First-principles data

monoclinic AlBrCl$_{4}$ (P2/c); rev-vdW-DF2; formation enthalpy -1.2 eV per atom
monoclinic RbPdPb (P2$_{1}$/m); DFT (PBEsol); formation enthalpy -0.2 eV per atom
Mg2Pd4GeSi (P4/mmm); r2SCAN meta-GGA; solar absorptivity of a planar surface 32 %; plasmonic quality factor −ε$_{1}$/ε$_{2}$ at 800 nm 4.37; R(800 nm) 90 %; visible light transmission (VLT) at 10 nm film thickness 69 %; reflectivity difference ΔR between polarisations at λ = 800 nm 2 points
tetragonal Cr$_{5}$B$_{3}$ (I4/mcm); r2SCAN meta-GGA; volumetric mass density 6.73 g/cc; decomposition energy (negative if stable) 39 meV/atom; cohesive energy per atom 4.78 eV per atom; D(E$_{F}$) 0.70 per eV per atom
monoclinic Pt$_{13}$In$_{9}$ (C2/m); r2SCAN meta-GGA; formation enthalpy -0.5 eV per atom
tetragonal NaCrFeAs$_{2}$ (I$\bar{4}$m2); r2SCAN meta-GGA; magnetic moment per atom 0.0 μ_B/atom
SnAsI (Pnma); r2SCAN meta-GGA; minimum directional electron effective mass 0.24 mₑ; effective electron mass m$_{n}$* in the direction of largest mass 0.61 mₑ; electron DOS mass 0.35 mₑ; energy separation to the next conduction band at the CBM 0.44 eV; minimum energy separation to the next conduction band for states near the CBM 0.12 eV; energy separation between the CBM and the opposite-spin conduction band edge 0.00 eV
RaSe (Cmcm); the Wannier-Mott model (on r²SCAN's masses and permittivity); Wannier-Mott exciton radius 11.0 angstrom; Wannier-Mott exciton binding energy 0.123 eV
tetragonal Mg$_{2}$SeS (P$\bar{4}$m2); r2SCAN meta-GGA; optical permittivity ε$_{opt}$ 4.01; lowest optical phonon frequency at Γ 108 1/cm; top of the phonon spectrum at Γ with the LO–TO correction applied 394 1/cm
B20 RhSi (P213); r2SCAN meta-GGA; calculated band-gap energy 0.0 eV
rhombohedral La$_{2}$ZnNiO$_{6}$ (R$\bar{3}$); r2SCAN meta-GGA; decomposition energy (negative if stable) -34 meV/atom
SrY4Se5 (R-3m); r²SCAN+rVV10, for the best-conducting or the mean polarisation; lowest plasmon energy (best-conducting or mean polarization) 2.43 eV
trigonal cadmium pertechnetate (P$\bar{3}$m1); r2SCAN meta-GGA; volumetric mass density 3.69 g/cc; decomposition energy (negative if stable) -132 meV/atom; cohesive energy per atom 4.79 eV per atom
CrB-type zirconium monosilicide; DFT (PBE); volumetric mass density 5.59 g/cc; decomposition energy (negative if stable) -93 meV/atom; cohesive energy per atom 6.32 eV per atom; D(E$_{F}$) 0.26 per eV per atom; vs observed: ZrSi (phase not stated): density 5.56 g/cm³ (X-ray)
tetragonal CsInBr$_{2}$ (P4/mmm); HSE06 hybrid DFT; calculated E$_{g}$^dir 2.55 eV
rhombohedral BaCaNI (R3m); r²SCAN+rVV10; volumetric mass density 4.99 g/cc; decomposition energy (negative if stable) 78 meV/atom; cohesive energy per atom 4.01 eV per atom
rhombohedral In$_{2}$ONCl (R$\bar{3}$m); r²SCAN+rVV10; calculated band-gap energy 0.9 eV
SrGa3Ge (I4mm); r2SCAN meta-GGA; photon-energy span of the hyperbolic band 0.00 eV; CIELAB chroma C*$_{ab}$ 2; lightness index L* 82; CIELAB a* 1; CIELAB yellow-blue coordinate b* -2; smallest eigenvalue of the plasma frequency tensor 2.34 eV
TiBeH (P4/nmm); r2SCAN meta-GGA; magnetic moment per atom 0.0 μ_B/atom
cubic CoAl$_{2}$ (Fm$\bar{3}$m); r2SCAN meta-GGA; magnetic moment per atom 0.0 μ_B/atom
cubic RhSbSe (P2$_{1}$3); HSE06 hybrid DFT; calculated band-gap energy 1.2 eV
monoclinic Li$_{2}$MnO$_{3}$; r2SCAN meta-GGA; volume 8 Å³ per atom; vs observed: volume 8.32 Å³/atom (diffraction)
monoclinic digallium triselenide; r2SCAN meta-GGA; formation enthalpy -0.7 eV per atom; vs observed: Ga2Se3 (phase not stated): formation enthalpy -405.85 kJ/mol (298 K)
monoclinic YInSb2O8 (P2/c); HSE06 hybrid DFT; calculated band-gap energy 3.7 eV